## Rb2HgF4 [I4/mmm], at 1 GPa
r2SCAN results
CBM effective mass: 0.62 m0

## orthorhombic AuBiH₄ [No. 65], P = 4.5 GPa
PBE+D3(BJ) results
volume: 11.5 Å³/atom

## In3Ga2P5 [R3m], -1.5% biaxial strain in the (0001) plane
PBEsol results
CBM effective mass: 0.08 m0

## Ga2NSb [R3m]
CHGNet 0.3.0 (machine-learned potential) results
remark: doubtful: it relaxed to a cell whose proportions differ from the given one's by over 8%
volume: 18.5 Å³/atom

## cubic Mn₂Te₄Zn [No. 227], under biaxial strain of +1.5% in the (111) plane, other dimensions fixed
PBE results
calculated E_gap: 0.00 eV

## RuB2 [Pmmn], +1.6% biaxial strain in the (001) plane
MACE-MPA-0 (machine-learned potential) results
min. optical phonon freq. at Γ (imag. as negative): 139.2 cm⁻¹

## In2GaAlN4 [P3m1], P3m1 order with 20% unlike pairs
HSE06@PBE results
calculated E_gap: 1.47 eV

## cubic perovskite monostrontium ruthenate
SCAN results
calculated E_gap: 0.00 eV
lab value: SrRuO3 (Pnma): band gap = 0 eV (a metal, no gap)

## Mg10ZnPb [P-62m], +1.5% biaxial strain in the (0001) plane
PBEsol results
strain along the (0001) plane normal: -1.126 %

## monoclinic BiNbTe₄ [No. 11]
PBE+D3(BJ) results
electronic density of states near the Fermi level (within about 0.4 eV): 0.601 states/eV per atom

## orthorhombic AgLiS₆Ta₂ [No. 65]
optB88-vdW results
electronic density of states near the Fermi level (within about 0.2 eV): 0.232 states/eV per atom

## trigonal Al₅InN₆ [No. 156], P = 20 GPa
PBEsol results
unit-cell parameter a: 3.082 Å
lattice parameter c: 15.00 Å
crystallographic density D_x: 4.493 g/cc
avg. NN distance r_NN: 1.855 Å
minimum distance from N to its nearest neighbors: 1.823 Å
distance from N to its farthest first-shell neighbor: 2.014 Å

## linzhiite (iron disilicide)
PBE results
min. optical phonon freq. at Γ (imag. as negative): 222.8 cm⁻¹

## wurtzite InP [P63mc]
CHGNet 0.3.0 (machine-learned potential) results
single-crystal elastic constant C44: 13.30 GPa
Poisson's ratio (Hill): 0.367
empirically estimated Vickers hardness: 1.752 GPa
aggregate compressional wave velocity V_P: 3.474 km s⁻¹
isotropic aggregate V_S: 1.591 km s⁻¹
elastic-constant Debye temperature T_D: 179.3 K
lab value: InP (F-43m): Poisson's ratio = 0.292 (isotropic average of measured elastic constants), nanoindentation hardness = 5.1 GPa, longitudinal speed of sound = 5.16 km/s, transverse speed of sound = 3.1 km/s; InP (zincblende, F-43m): Debye temperature = 420 K (273 K, calorimetric)

## monoclinic Al₃GaO₆ [No. 8], (100)-plane biaxial strain: +2%
PBE results
E(ε) − E(0): 6.548 meV per atom
average in-plane normal stress (+ tensile, − compressive): 5.324 GPa

## hexagonal S₂ScTl [No. 194]
GLLB-SC results
hole effective mass (harmonic mean over directions): 0.385 m0